Simulation summary

DFT-PBEsol predicts that LiCAF in P-31c (biaxially strained by -0.75% in the (0001) plane) (remark: doubtful) has a direction-averaged hole mass mh (harmonic mean) of 8.001 m_e.
MACE-MPA-0 (machine-learned potential) predicts that CdMg2Sb2 in P-3m1 (remark: without LO-TO splitting) has a highest Γ-point phonon frequency of 223 cm-1.
DFT-PBEsol predicts that TiCoPtRu in Pmmm has a density of electronic states g(E) within roughly 0.2 eV on either side of the Fermi level of 0.957 states/eV per atom and a mean Fermi velocity ⟨vF⟩ of 3.490 10⁵ m/s.
DFT-PBEsol gives Y2CuO4 in I4/mmm (at 4 GPa) a volume strain εV of -2.410 %.
GW (G0W0 from LDA) predicts that Cu4OS in P-43m has a computed bandgap of 1.74 eV.
DFT-PBEsol predicts that NaCuRe2O8 in I-4 has a density of 5.561 g cm⁻³, a nearest-neighbor distance averaged over all atoms of 1.800 Å, a unit cell dimension a of 6.285 Å, a lattice constant c of 8.874 Å and a Cu-site bond length averaged over the 8 nearest neighbours of 2.900 Å.
DFT-PBEsol gives RbTi2PCl6 in P4/mmm a spin polarisation of the electronic states near the Fermi level of 99.33 %.
rigid-ion Morse (force field) gives ordered Mg0.5Zn0.5O in P3m1 (biaxially strained by +2% in the (0001) plane) a mean atomic volume of 11.9 Å³ per atom.
DFT (r2SCAN) predicts that PbSi2C3 in P63mc has an E_f of 0.46 eV atom⁻¹.
PET-OMat-S (machine-learned potential) gives thallium gallium diselenide in I222 (under uniaxial strain of +3% in the [010] direction, other dimensions fixed) an E_strained − E_unstrained of 2.658 meV/atom and a uniaxial stress (tension positive) of 0.980 GPa.
rev-vdW-DF2 predicts that rutile molybdenum dioxide has an E_f of -1.94 eV atom⁻¹. When MoO2 (P42/mnm) is measured, the formation enthalpy is -130 kcal/mol, or -1.879 eV/atom (tetragonal, TiO2 type, 298 K).
DFT (r2SCAN) predicts that SnPbCd2Zn4Te8 in Pm (biaxially strained by -2.4% in the (010) plane) has a longest Te–X distance (X = first-shell neighbor) of 3.014 Å and a (010) out-of-plane strain of 1.939 %.
DFT (r2SCAN) predicts that HfGe2SiO8 in Pmmm (remark: without LO-TO splitting) has a highest Γ-point phonon frequency of 932 cm-1.
PET-OMat-S (machine-learned potential) gives ordered GaP0.5As0.5 in R3m (same cell size and shape as In2PAs) a lowest Γ-point phonon frequency excluding acoustic modes (imaginary reported as negative) of 73.80 cm-1.
PET-OMat-S (machine-learned potential) predicts that PtAlPb in Imma (remark: without LO-TO splitting) has a highest Γ-point phonon frequency of 237 cm-1.
DFT-PBEsol gives Pd4Au3Ag2In3 in P-3m1 (at 6 GPa) a density of electronic states g(E) within roughly 0.4 eV on either side of the Fermi level of 0.322 states/eV per atom.
HSE06@PBE predicts that rock-salt gallium nitride (biaxially strained by -4.5% in the (001) plane) (remark: doubtful: the step to a band edge, which was taken from another method's bands, may not hold here) has a computed bandgap of 1.36 eV. Measurements on unstrained GaN (2H, P63mc) find a band gap of 3.4 eV.
DFT-PBEsol gives α-LiBi (external pressure of 2 GPa) a volume strain εV of -4.693 %.
DFT-PBEsol gives VMnAl2B2 in Amm2 a density of electronic states g(E) within roughly 0.2 eV on either side of the Fermi level of 0.434 states/eV per atom, a spin polarisation of the electronic states near the Fermi level of 31.64 % and a maximum local spin moment of 0.780 μB.
DFT-PBE gives CsCl-type nickel monoaluminide (biaxially strained by -1% in the (110) plane) a mean atomic volume of 11.9 Å³ per atom. Experiment gives unstrained NiAl (Pm-3m) a volume of 11.96 Å³/atom (diffraction).
PET-MAD-S 1.6 (machine-learned potential) predicts that W2Mo5N7 in P-6m2 (+2% biaxial strain in the (0001) plane) has a mean atomic volume of 10.4 Å³ per atom.
r2SCAN+rVV10 predicts that W4SSe7 in P3m1 (remark: doubtful: it includes the strain energy of another functional's geometry) has an E_f of -0.64 eV atom⁻¹.
MACE-MPA-0 (machine-learned potential) predicts that WTiO4 in Cmmm (uniaxially strained by -1% along [001]) (remark: doubtful: it relaxed to a cell whose proportions differ from the given one's by over 8%) has an E_strained − E_unstrained of 0.758 meV/atom and a uniaxial stress (tension positive) of -2.088 GPa.
HSE06@PBE predicts that thortveitite-type magnesium pyroarsenate in C2/m has a computed minimum direct band gap of 5.150 eV.
r2SCAN+D3(BJ) gives hexagonal Laves phase CaMg2 (remark: doubtful: it includes the strain energy of another functional's geometry) an E_f of -0.12 eV atom⁻¹. In the lab, it shows a formation enthalpy of -39.4 kJ/mol (by acid solution calorimetry).
DFT-PBEsol predicts that TlGaSeTe in Fmmm has a unit cell dimension a of 6.605 Å, a lattice parameter b of 11.40 Å, a lattice constant c of 11.73 Å, a density of 7.224 g cm⁻³ and a nearest-neighbor distance averaged over all atoms of 2.711 Å.
rev-vdW-DF2 predicts that CrTaS2Se2 in P3m1 (biaxially strained by +1.5% in the (0001) plane) has a mean atomic volume of 19.4 Å³ per atom.
LAK predicts that cubic trivanadium silicide has a density of electronic states g(E) within roughly 0.2 eV on either side of the Fermi level of 1.396 states/eV per atom.
DFT (r2SCAN) gives Lu3Ru2 in P63/m a mean atomic volume of 22.0 Å³ per atom.
DFT-PBE gives dihafnium sulfide in P63/mmc (biaxially strained by +1% in the (11-20) plane) a density of electronic states g(E) within roughly 0.2 eV on either side of the Fermi level of 0.470 states/eV per atom, an E_strained − E_unstrained of 2.863 meV/atom and an average in-plane stress (σxx + σyy)/2 (tensile > 0) of 2.470 GPa.
DFT-PBEsol predicts that MnFe2Co4Ni5 in Pmmm has a longest Fe–X distance (X = first-shell neighbor) of 2.471 Å.
PET-MAD-S 1.6 (machine-learned potential) gives Ag2AlGaSe4 in I-4 a mean atomic volume of 24.7 Å³ per atom.